First-principles data

Task: estimate the PET-OMAD-S (machine-learned potential) result for ordered Hf<sub>0.5</sub>Ti<sub>0.5</sub>B<sub>2</sub> [Immm, #71].
Answer: shear sound speed (polycrystalline) 5.236 km s⁻¹ and Θ<sub>D</sub> (elastic) 818.4 K

Q: What does DFT-PBE give for nitrogen at the oxygen position (N<sub>O</sub>) (site 4 of 4) in ordered Mg<sub>0.5</sub>Zn<sub>0.5</sub>WO<sub>4</sub> [P2, #3] (1 in 16)?
A: The total magnetization of the cell is 1 μ_B and the maximum local spin moment is 0.482 μ_B.

Task: estimate the DFT-PBEsol result for a neutral missing germanium atom (V<sub>Ge</sub>) (next to 4 Si) in SnSi<sub>2</sub>Ge<sub>3</sub> [I-4m2, #119] (54-atom cell).
Answer: average nearest-neighbor outward relaxation at the defect site -0.243 angstrom and maximum atomic displacement in the host lattice 0.265 angstrom

Q: What does DFT-PBE give for a neutral S vacancy (site 6 of 7) in Cd6ZnS7 [P1] (28-atom cell, from the pure elements) (remark: doubtful: it includes the strain energy of another functional's geometry)?
A: The formation energy E<sub>f</sub> is 2.20 eV.

Q: What does DFT-PBE give for a (010) film of TiAl2 (about 12 Å thick, with Si for the outermost Al)?
A: The work function Φ is 3.66 eV.

Task: estimate the DFT (LDA) result for a sheet of In3TeSeS [Cm] (2 layers).
Answer: calculated bandgap 0.84 eV

Q: What does DFT-PBEsol give for Cu2FeSnS4 [Fmm2]?
A: The maximum local spin moment is 2.903 μ_B.

Q: What does SCAN give for ordered Na<sub>0.5</sub>Li<sub>0.5</sub>Cl [P4/mmm, #123] (remark: doubtful: the cell and its end members may not have kept one structure)?
A: The mixing enthalpy with respect to Fm-3m NaCl and Fm-3m LiCl is 32.78 meV atom⁻¹.

Experimentally, CsYCdSe3 (Cmcm) has a = 4.239, b = 15.819, c = 11.064 Å (153 K, diffraction, on the paper's own axes).
Q: What does DFT-PBEsol give for CsYCdSe3 [Cmcm]?
A: The cell length a is 4.221 angstrom, the b is 15.86 angstrom and the c is 10.97 angstrom.

Q: What does DFT-r2SCAN give for Pb3Cd2Se5 [C2/m]?
A: The mean atomic volume is 26.9 Å3/atom.

Task: estimate the PET-OMAD-S+D3(BJ) (machine-learned potential) result for NbScSi<sub>2</sub> [Pmn2<sub>1</sub>, #31].
Answer: shear modulus (VRH average) 90.73 GPa, Hill-averaged Young's modulus 225.3 GPa, Poisson's ratio (Hill) 0.242, longitudinal acoustic velocity (polycrystalline average) 7.165 km s⁻¹, shear sound speed (polycrystalline) 4.181 km s⁻¹ and Θ<sub>D</sub> (elastic) 553.5 K

Q: What does DFT-PBE give for SnCdNa<sub>2</sub>S<sub>4</sub> [I-42m, #121] (remark: doubtful: it includes the strain energy of another functional's geometry)?
A: The ΔE<sub>f</sub> is -0.77 eV/atom.

Q: What does DFT-PBEsol give for the (1 1 0) surface of NiHfSi [F-43m, #216] (8.1 Å film)?
A: The E<sub>vac</sub> − E<sub>CBM</sub> is 3.94 eV.

Task: estimate the PET-OMat-S (machine-learned potential) result for the (10-10) surface of Ni<sub>2</sub>RuSi<sub>6</sub> [P-3m1, #164] (10.0 Å film).
Answer: surface energy per unit area 1.31 J/m²

Task: estimate the DFT-PBE result for arsenic at the sulfur position (As<sub>S</sub>) in MnS [R-3m, #166] (1 in 14).
Answer: calculated largest gap near E<sub>F</sub> 0.518 eV and calculated E<sub>LUMO</sub> − E<sub>HOMO</sub> 0.000 eV

Q: What does DFT-PBEsol give for the (1 1 1) surface of Al<sub>2</sub>Pd [Fm-3m, #225] (6.9 Å film)?
A: The work function Φ is 4.28 eV.